Computed values

[DFT (PBEsol)] CaAl2S4 (calcium thioaluminate) (space group I4/m, no. 87): elastic tensor component C33 = 105.8 GPa, elastic tensor component C44 = 10.81 GPa, polycrystalline Poisson's ratio ν (Hill average) = 0.216, longitudinal wave velocity of the polycrystalline aggregate = 4.471 km/s, transverse elastic wave velocity in the polycrystal = 2.689 km/s, elastic Debye temperature θ_D = 312.4 K
[r2SCAN meta-GGA] AsLaPt (space group I41md, no. 109): elastic tensor component C33 = 206.9 GPa, elastic tensor component C44 = 34.31 GPa, polycrystalline Poisson's ratio ν (Hill average) = 0.338, longitudinal wave velocity of the polycrystalline aggregate = 4.123 km/s, transverse elastic wave velocity in the polycrystal = 2.038 km/s, elastic Debye temperature θ_D = 240.4 K
[r2SCAN meta-GGA] Co2Pt2Ni3Al7 (space group P4/mmm): elastic tensor component C33 = 223.9 GPa, elastic tensor component C44 = 122.7 GPa, polycrystalline Poisson's ratio ν (Hill average) = 0.332, longitudinal wave velocity of the polycrystalline aggregate = 5.862 km/s, transverse elastic wave velocity in the polycrystal = 2.943 km/s, elastic Debye temperature θ_D = 425.0 K
[r2SCAN meta-GGA] LaPdP (space group P63/mmc): elastic tensor component C33 = 143.1 GPa, elastic tensor component C44 = 42.05 GPa, polycrystalline Poisson's ratio ν (Hill average) = 0.311, longitudinal wave velocity of the polycrystalline aggregate = 4.873 km/s, transverse elastic wave velocity in the polycrystal = 2.555 km/s, elastic Debye temperature θ_D = 307.8 K
[r2SCAN meta-GGA] Au3Zr5 (space group P4/mmm, no. 123): elastic tensor component C33 = 155.1 GPa, elastic tensor component C44 = 55.93 GPa, polycrystalline Poisson's ratio ν (Hill average) = 0.366, longitudinal wave velocity of the polycrystalline aggregate = 4.167 km/s, transverse elastic wave velocity in the polycrystal = 1.917 km/s, elastic Debye temperature θ_D = 234.0 K
[r2SCAN meta-GGA] GeLi2MgS4 (space group I-42m, no. 121), on the lattice of MgLi2SnS4: elastic tensor component C33 = 43.05 GPa, elastic tensor component C44 = 23.60 GPa, polycrystalline Poisson's ratio ν (Hill average) = 0.253, longitudinal wave velocity of the polycrystalline aggregate = 5.166 km/s, transverse elastic wave velocity in the polycrystal = 2.969 km/s, elastic Debye temperature θ_D = 349.6 K
[GFN1-xTB (tight binding)] Se2Zr3 (space group I4/mmm, no. 139) (remark: doubtful: it relaxed to a cell whose proportions differ from the given one's by over 8%): elastic tensor component C33 = 42.61 GPa, elastic tensor component C44 = 18.53 GPa, polycrystalline Poisson's ratio ν (Hill average) = 0.318, longitudinal wave velocity of the polycrystalline aggregate = 3.336 km/s, transverse elastic wave velocity in the polycrystal = 1.725 km/s, elastic Debye temperature θ_D = 198.5 K
[DFT (PBEsol)] Ti3Ni4 (space group I4/mmm), on the lattice of Ti3Pd4: elastic tensor component C33 = 94.42 GPa, elastic tensor component C44 = 45.04 GPa, polycrystalline Poisson's ratio ν (Hill average) = 0.217, longitudinal wave velocity of the polycrystalline aggregate = 4.214 km/s, transverse elastic wave velocity in the polycrystal = 2.533 km/s, elastic Debye temperature θ_D = 337.0 K
[DFT (PBEsol)] RbKBa2Sb2 (space group P-6m2): elastic tensor component C33 = 44.18 GPa, elastic tensor component C44 = 16.93 GPa, polycrystalline Poisson's ratio ν (Hill average) = 0.245, longitudinal wave velocity of the polycrystalline aggregate = 3.078 km/s, transverse elastic wave velocity in the polycrystal = 1.789 km/s, elastic Debye temperature θ_D = 175.8 K
[WC] LuPo (lutetium polonide) (space group P63/mmc, no. 194): elastic tensor component C33 = 98.55 GPa, elastic tensor component C44 = 31.57 GPa, polycrystalline Poisson's ratio ν (Hill average) = 0.301, longitudinal wave velocity of the polycrystalline aggregate = 2.964 km/s, transverse elastic wave velocity in the polycrystal = 1.581 km/s, elastic Debye temperature θ_D = 170.1 K
[HSE06 hybrid DFT] Br6GaTi (space group R-3, no. 148): elastic tensor component C33 = 56.59 GPa, elastic tensor component C44 = 22.43 GPa, polycrystalline Poisson's ratio ν (Hill average) = 0.162, longitudinal wave velocity of the polycrystalline aggregate = 3.179 km/s, transverse elastic wave velocity in the polycrystal = 2.019 km/s, elastic Debye temperature θ_D = 218.9 K
[r2SCAN meta-GGA] AlIrSc (space group P-62m, no. 189): elastic tensor component C33 = 156.2 GPa, elastic tensor component C44 = 53.92 GPa, polycrystalline Poisson's ratio ν (Hill average) = 0.402, longitudinal wave velocity of the polycrystalline aggregate = 4.689 km/s, transverse elastic wave velocity in the polycrystal = 1.899 km/s, elastic Debye temperature θ_D = 248.7 K
[DFT (PBEsol)] CHf4N (space group I41md, no. 109): elastic tensor component C33 = 392.8 GPa, elastic tensor component C44 = 125.2 GPa, polycrystalline Poisson's ratio ν (Hill average) = 0.271, longitudinal wave velocity of the polycrystalline aggregate = 5.059 km/s, transverse elastic wave velocity in the polycrystal = 2.835 km/s, elastic Debye temperature θ_D = 376.6 K
[DFT (PBEsol)] STe3Zn4 (space group P3m1, no. 156): elastic tensor component C33 = 109.1 GPa, elastic tensor component C44 = 20.22 GPa, polycrystalline Poisson's ratio ν (Hill average) = 0.308, longitudinal wave velocity of the polycrystalline aggregate = 4.005 km/s, transverse elastic wave velocity in the polycrystal = 2.108 km/s, elastic Debye temperature θ_D = 237.8 K
[HSE12s] BaRu2BiP (space group I4mm): elastic tensor component C33 = 62.42 GPa, elastic tensor component C44 = 32.59 GPa, polycrystalline Poisson's ratio ν (Hill average) = 0.292, longitudinal wave velocity of the polycrystalline aggregate = 3.703 km/s, transverse elastic wave velocity in the polycrystal = 2.006 km/s, elastic Debye temperature θ_D = 235.1 K
[rev-vdW-DF2] ClGaS (space group R3m, no. 160): elastic tensor component C33 = 31.71 GPa, elastic tensor component C44 = 6.87 GPa, polycrystalline Poisson's ratio ν (Hill average) = 0.258
[DFT (PBEsol)] H4MgRb2 (space group I4/mmm, no. 139): elastic tensor component C33 = 35.94 GPa, elastic tensor component C44 = 10.82 GPa, polycrystalline Poisson's ratio ν (Hill average) = 0.207, longitudinal wave velocity of the polycrystalline aggregate = 3.852 km/s, transverse elastic wave velocity in the polycrystal = 2.343 km/s, elastic Debye temperature θ_D = 300.2 K
[DFT (PBEsol)] Zr2CoAs2 (space group P63/mmc): elastic tensor component C33 = 161.8 GPa, elastic tensor component C44 = 103.4 GPa, maximum site-projected spin moment = 0.489 μB, polycrystalline Poisson's ratio ν (Hill average) = 0.294, longitudinal wave velocity of the polycrystalline aggregate = 5.667 km/s, transverse elastic wave velocity in the polycrystal = 3.059 km/s
[LC-ωPBE] Al2O3 (aluminum oxide) (space group P63/mmc, no. 194): elastic tensor component C33 = 428.3 GPa, elastic tensor component C44 = 153.1 GPa, polycrystalline Poisson's ratio ν (Hill average) = 0.278, longitudinal wave velocity of the polycrystalline aggregate = 10.43 km/s, transverse elastic wave velocity in the polycrystal = 5.781 km/s, elastic Debye temperature θ_D = 922.6 K [expt.: Al2O3 (R-3c): Debye temperature = 1035 K (calorimetric, low-temperature heat capacity); Al2O3 (alumina): Poisson's ratio = 0.22 (298 K); Al2O3 (corundum, R-3c): longitudinal speed of sound = 10.83 km/s; Al2O3 (phase not stated): transverse speed of sound = 6.41 km/s (298 K, zero-pressure intercept of fit to high-pressure data, sideband fluorescence)]
[DFT (PBEsol)] AgCdNi2Sc4 (space group R-3m, no. 166): elastic tensor component C33 = 144.2 GPa, elastic tensor component C44 = 28.43 GPa, polycrystalline Poisson's ratio ν (Hill average) = 0.362, longitudinal wave velocity of the polycrystalline aggregate = 4.812 km/s, transverse elastic wave velocity in the polycrystal = 2.237 km/s, elastic Debye temperature θ_D = 287.5 K
[r2SCAN meta-GGA] GaNi3 (space group I4/mmm, no. 139): elastic tensor component C33 = 233.3 GPa, elastic tensor component C44 = 129.8 GPa, polycrystalline Poisson's ratio ν (Hill average) = 0.343, longitudinal wave velocity of the polycrystalline aggregate = 5.714 km/s, transverse elastic wave velocity in the polycrystal = 2.792 km/s, elastic Debye temperature θ_D = 419.1 K
[rVV10] Bi2GeSb2Te7 (space group P-3m1, no. 164): elastic tensor component C33 = 47.31 GPa, elastic tensor component C44 = 29.07 GPa, polycrystalline Poisson's ratio ν (Hill average) = 0.244
[DFT (PBEsol)] C3CrTa3W2 (space group P3m1, no. 156): elastic tensor component C33 = 507.4 GPa, elastic tensor component C44 = 137.6 GPa, polycrystalline Poisson's ratio ν (Hill average) = 0.272, longitudinal wave velocity of the polycrystalline aggregate = 5.774 km/s, transverse elastic wave velocity in the polycrystal = 3.230 km/s, elastic Debye temperature θ_D = 461.2 K
[vdW-DF-cx] rhombohedral perovskite potassium niobium oxide: elastic tensor component C33 = 237.1 GPa, elastic tensor component C44 = 37.43 GPa, polycrystalline Poisson's ratio ν (Hill average) = 0.335, longitudinal wave velocity of the polycrystalline aggregate = 6.699 km/s, transverse elastic wave velocity in the polycrystal = 3.334 km/s, elastic Debye temperature θ_D = 471.4 K